Simulation summary

Compound, Space group, Case, Method, Result, lab value
SrMn6PdO12, Immm, -, r²SCAN, density 5.54 g/cm³; energy above competing phases 138 meV/atom; cohesive energy 4.93 eV/atom; states at Fermi level 0.13 per eV per atom, -
TaV3B8, No. 191, -, r²SCAN, volume 8 Å³ per atom, -
CoCrF5, C2/c, -, r2SCAN+U, volume 12 Å³ per atom, -
Na6PdI8, No. 12, -, r2SCAN+rVV10, density 4.12 g/cm³; energy above competing phases 67 meV/atom; cohesive energy 2.69 eV/atom, -
AgCoBr3, No. 161, -, r2SCAN+U+rVV10, largest altermagnetic splitting 0.10 eV; lead of the best altermagnetic order over the best other 11.9 meV per magnetic atom, -
MnFeCrS4, No. 74, -, r²SCAN, magnetic moment 0.4 μB per atom, -
K4V2O7, No. 12, -, r2SCAN+U, formation energy -2.4 eV per atom, -
Cu3O4, No. 14, -, HSE, theoretical band gap 0.0 eV, -
K4BeP2, No. 166, -, HSE, theoretical band gap 1.8 eV, -
RbKO, P4/nmm, -, r²SCAN, density 3.51 g/cm³; cohesive energy 2.57 eV/atom, -
Zr2Co3Os, No. 166, -, r²SCAN, magnetic moment 0.7 μB per atom, -
LaGeTe, No. 139, -, GGA-PBE, formation energy -1.0 eV per atom, -
UPuO4, No. 123, -, r²SCAN, mean voltage with Li down to 0.05 V 0.23 V; capacity for Li down to 0.05 V 393 mAh/g; change of volume with Li down to 0.05 V 77 %, -
Y3BiS6, No. 11, -, r2SCAN+D4, formation energy -1.9 eV per atom, -
MnOF, No. 92, transition: Néel, r2SCAN+rVV10 fit to orders, mean-field Néel temperature by the fit to orders 81 K; Curie-Weiss temperature by the fit to orders 45 K; magnon bandwidth by the fit to orders 20 meV; magnon speed by the fit to orders 1.9 km/s, -
LaAuGa2, No. 63, -, r2SCAN+rVV10, density 9.07 g/cm³; energy above competing phases 11 meV/atom; cohesive energy 4.31 eV/atom; states at Fermi level 0.46 per eV per atom, -
ZrCl3, No. 52, -, r2SCAN+rVV10, volume 24 Å³ per atom, ZrCl3 (C2/m): volume 40.84 Å³/atom (diffraction)
Mg2NCl, P3m1, -, "HSE06, on the structure from r2SCAN", electronic permittivity in HSE06 4.03, -
U4BN3, No. 221, -, r²SCAN, volume 15 Å³ per atom, -
KIrGe3, No. 107, -, r²SCAN, density 7.28 g/cm³; energy above competing phases 111 meV/atom; cohesive energy 4.09 eV/atom; states at Fermi level 0.49 per eV per atom, -
KBi, No. 14, -, r2SCAN+rVV10, bulk modulus 15 GPa, -
KLa2IrO6, No. 14, -, r²SCAN, theoretical band gap 0.4 eV, -
KLi2CrF6, No. 162, -, r2SCAN+U, formation energy -3.1 eV per atom, -
SnI2F2, P2/c, -, r2SCAN+rVV10, density 4.30 g/cm³; energy above competing phases 46 meV/atom; cohesive energy 3.14 eV/atom, -
ScMg5Pt6Sn3, P3m1, -, GGA-PBE, density 9.57 g/cm³; states at Fermi level 0.39 per eV per atom, -
MgBeSe2, No. 122, -, HSE, volume 21 Å³ per atom, -
LiMn2AgAs2, No. 93, -, HSE, formation energy -0.5 eV per atom, -
CoCr5S8, No. 10, -, r²SCAN, formation energy -1.0 eV per atom, -
Hf3Re2Si3C, No. 193, -, r²SCAN, volume 15 Å³ per atom, -
Rb3AsTe4, I-43m, -, HSE, theoretical band gap 1.0 eV, -
V3O5(OH), No. 8, -, r²SCAN, volume 10 Å³ per atom, -
NaLi2GaP2, No. 26, -, HSE, theoretical least direct gap 1.45 eV, -